First-principles data

1. UPSe (P4/nmm), +1.6% uniaxial strain along [001]: HSE06 atomic volume 21.4 Å3/atom [experimental value: unstrained UPSe (P4/nmm): volume = 21.30 Å³/atom (diffraction)]
2. Ca3Ga2O6 (I4/mmm): PBEsol absorption edge at α = 10 μm⁻¹ 4.385 eV, reflectance (589 nm) 13.37 %, index of refraction at 589 nm 2.153, optical extinction coefficient at a wavelength of 589 nm 0.000, index of refraction at 193 nm 2.642, optical extinction coefficient at a wavelength of 193 nm 0.813
3. Co5Al7 (Amm2), +4.5% shear strain between [100] and [010]: r2SCAN N(E) within ~0.4 eV of E_F 0.714 states/eV per atom, spin polarization near E_F -34.23 %, largest single-site spin moment (m_max) 1.264 μ_B
4. GaAl4N5 (I4/m), -1.5% uniaxial strain along [100]: HSE06 effective mass of electrons 0.39 m₀
5. Fe7Pd9 (I4/mmm): r2SCAN (remark: not the ground state) atomic volume 14.1 Å3/atom
6. HfZrTi6N8 (Fmmm): GFN1-xTB (tight binding) atomic volume 9.4 Å3/atom
7. Fe9Pt (P-6m2), on the lattice of Ru9Pt: optB88-vdW calculated band gap E_g 0.00 eV
8. C16H4F10N4 (P-1), at 1 GPa: r2SCAN+rVV10 atomic volume 9.8 Å3/atom [experimental value: C16H4F10N4 (P-1) at ambient pressure: volume = 10.82 Å³/atom (100 K, diffraction)]
9. BaRh3Pb2 (P6/mmm): r2SCAN mass per unit volume 10.70 g/cm^3, average distance from each atom to its closest neighbor 2.848 Å, unit-cell edge length a 6.131 Å, lattice parameter c 4.105 Å, ⟨d_NN⟩ (Pb site, 6-fold coordination) 2.710 Å
10. WPdNi6 (P4/mmm): EAM (force field) Voigt–Reuss–Hill shear modulus 44.80 GPa, modulus of elasticity (Hill average) 124.1 GPa, elastic constant C11 192.9 GPa, elastic constant C12 185.4 GPa, elastic constant C13 164.9 GPa, elastic constant C33 209.9 GPa
11. Ba2SbTaO6 (R-3), at 6 GPa: r2SCAN unit-cell edge length a 5.962 Å, lattice parameter c 14.37 Å, mass per unit volume 7.585 g/cm^3, average distance from each atom to its closest neighbor 2.154 Å, ⟨d_NN⟩ (Sb site, 6-fold coordination) 2.247 Å
12. Mn2V2Se3S3 (Pm): PBEsol+DMFT maximum PM-phase persistent d-shell moment 4.125 μ_B, largest instantaneous d-shell magnetic moment 4.221 μ_B